DFT results

According to PBE+D4, an atomically thin sheet of ordered As<sub>2</sub>S<sub>1.5</sub>Se<sub>1.5</sub> (-1% biaxial strain in its plane) (remark: doubtful) has an electron affinity of 4.22 eV.
According to PBE, ordered Ta<sub>1.5</sub>Nb<sub>0.5</sub>Se<sub>5</sub> (P4mm) has a density of 4.222 g/cm³, a mean distance to the nearest neighbour of 2.451 Å, a lattice constant a of 6.850 Å, a lattice constant c of 11.95 Å and a mean distance from the Se site to its 2 nearest neighbours of 2.474 Å.
According to GLLB-SC, Li5PS4Cl2 (Amm2) has a computed band gap of 4.73 eV.
At the r²SCAN level, HfO<sub>2</sub> (C2/m) (-0.8% biaxial strain in the (100) plane) shows a volume of 14.2 Å³ per atom. Experimentally, unstrained HfO2 (P21/c) has a volume of 11.53 Å³/atom (diffraction).
According to r²SCAN, SnVSe<sub>4</sub> (P2/m) (-3% uniaxial strain along [010]) has a net magnetic moment of 0.00 μB per atom.
At the r2SCAN+D3(BJ)-ATM level, Sc<sub>3</sub>InO<sub>6</sub> (R-3) shows a mean electron effective mass of 0.56 electron masses.
At the MACE-MPA-0 (machine-learned potential) level, Ni<sub>2</sub>Ge (P6<sub>3</sub>/mmc) (at 3 GPa) shows a volume of 11.7 Å³ per atom.
At the PBE level, SnCdSiGeO<sub>7</sub> (P1) (+1% biaxial strain in the (001) plane) shows a lattice constant a of 4.860 Å, a lattice constant b of 5.603 Å, a lattice constant c of 5.551 Å, a density of 5.135 g/cm³, a mean distance to the nearest neighbour of 1.781 Å and a shortest distance from O to its first shell of neighbours of 1.631 Å.
According to GLLB-SC, Si2GeO6 (C222) (remark: doubtful) has a hole mass (harmonic mean over directions) of 3.426 m_e.
At the r²SCAN level, CdSb2 (P21/m) (remark: doubtful) shows a density of states within about 0.2 eV of the Fermi level of 0.370 states/eV per atom.
At the LDA level, Si<sub>4</sub>C<sub>3</sub>Ge (P-4m2) shows a formation energy of 0.08 eV per atom.
According to Stillinger-Weber (force field), zinc-blende HgSe (+1.2% biaxial strain in the (001) plane) has a lowest optical phonon at the zone centre (negative if imaginary) of 213.8 cm⁻¹.
At the HSE06 level, an atomically thin sheet of VSe<sub>2</sub> (remark: doubtful: this k-mesh is coarse for a metal) shows a work function of 4.87 eV.
According to PBE, ordered AlAs<sub>0.5</sub>Sb<sub>0.5</sub> (R3m) has a hole mass (harmonic mean over directions) of 0.182 m_e, a shear modulus (Hill average) of 33.11 GPa, a Young's modulus (Hill average) of 82.89 GPa, an elastic constant C11 of 104.4 GPa and an elastic constant C12 of 32.96 GPa.
At the PBE level, ordered Si<sub>0.5</sub>Ge<sub>0.25</sub>Sn<sub>0.25</sub> (P3m1) (-2.25% uniaxial strain along [1-100], other dimensions held) shows a density of states within about 0.2 eV of the Fermi level of 0.128 states/eV per atom.
According to PBEsol, Ru3Al (Fm-3m) (at 12 GPa) has a net magnetic moment of 0.28 μB per atom.
According to PBE, ZrOHCl (Pmm2) (-0.8% biaxial strain in the (001) plane) has a volume of 14.2 Å³ per atom.
According to MACE-MPA-0 (machine-learned potential), GaAlO<sub>3</sub> (R3c) (-1% biaxial strain in the (11-20) plane) has an energy relative to the unstrained cell of 2.408 meV/atom and a mean in-plane stress, positive in tension of -4.202 GPa.
According to LDA, NbV<sub>2</sub>TiO<sub>8</sub> (Pmmm) (+0.8% uniaxial strain along [100]) has a net magnetic moment of 0.23 μB per atom.
According to MACE-MPA-0 (machine-learned potential), ordered InP<sub>0.6</sub>As<sub>0.4</sub> (R3m) has a volume of 27.8 Å³ per atom.
According to AM05, GaB3P4 (P-43m) has a computed band gap of 0.31 eV.
At the PET-MAD-S 1.6 (machine-learned potential) level, MoP (P-6m2) (-0.8% biaxial strain in the (0001) plane) shows a volume of 14.3 Å³ per atom. Experimentally, unstrained MoP (P-6m2) has a volume of 14.35 Å³/atom (diffraction).
At the MACE-MPA-0 (machine-learned potential) level, ordered In<sub>0.6</sub>Al<sub>0.4</sub>P (R3m) (+2.4% biaxial strain in the (0001) plane, other dimensions held) shows an energy relative to the unstrained cell of 15.80 meV/atom and a mean in-plane stress, positive in tension of 4.131 GPa.
At the PBE level, K2LaScTe4 (C2/m) (remark: without LO-TO splitting) shows a highest zone-center phonon frequency of 199 cm⁻¹.